Computed values

When Bi3(TeO6)(BO3) in P63, #173 is calculated with MS2, the enthalpy of formation is -1.49 eV atom⁻¹.
We ran PBE on Na2Zn3(SeO3)4 in C2/c, #15 and found that its theoretical band gap is 3.66 eV.
When K2Mn(SO4)2·2H2O in P-1, #2 is calculated with rVV10, the unit-cell edge length a is 6.509 Å, the cell parameter along the b axis is 7.287 Å, the lattice parameter c is 10.758 Å, the unit cell angle ∠(b, c) is 72.56 deg, the beta is 74.31 deg and the lattice angle γ is 70.13 deg.
When CsCuZrS3 in Cmcm, #63 is calculated with PBE+D3, the enthalpy of formation is -1.33 eV atom⁻¹.
We ran rev-vdW-DF2 on inverse spinel MgIn2S4 in Imma, #74 and found that its enthalpy of formation is -0.89 eV atom⁻¹.
We ran B3LYP on CoSb3 in Im-3, #204 and found that its isotropic modulus of rigidity is 61.7 GPa, its effective isotropic Young modulus Y is 146 GPa, its isotropic Poisson ratio ν is 0.185, its elastic stiffness c11 is 176 GPa, its elastic stiffness c12 is 27.8 GPa and its elastic stiffness c13 is 27.8 GPa. Measurements on it find a shear modulus of 60 GPa (skutterudite, 298 K, 99% dense), a Young's modulus of 148 GPa (skutterudite, 298 K, 99% dense) and a Poisson's ratio of 0.23 (skutterudite, 298 K, 99% dense).
We ran LDA on GdAg2 in I4/mmm, #139 and found that its mean atomic volume is 20.2 Å3/atom. Measurements on it find a volume of 21.84 Å³/atom (diffraction).
When lacunar spinel GaMo4S8 in F-43m, #216 is calculated with BLYP, the enthalpy of formation is -0.77 eV atom⁻¹.
When beta-Na2S2 is calculated with LDA, the unit-cell edge length a is 4.367 Å and the lattice parameter c is 9.859 Å. Experiment gives it a = 4.494, c = 10.228 Å (X-ray rotation and powder photographs).
We ran HSE06 on Th3P4-type Zr3N4 and found that its enthalpy of formation is -1.64 eV atom⁻¹.
When Magnéli phase V4O7 is calculated with optB88-vdW, the longitudinal acoustic velocity (vL) is 8.30 km/s, the transverse sound velocity vt is 4.31 km/s and the Debye temperature (ΘD) is 662 K. In experiments on it, the Debye temperature is 729 K.
When SrMgF4 in P21, #4 is calculated with r2SCAN, the enthalpy of formation is -4.04 eV atom⁻¹.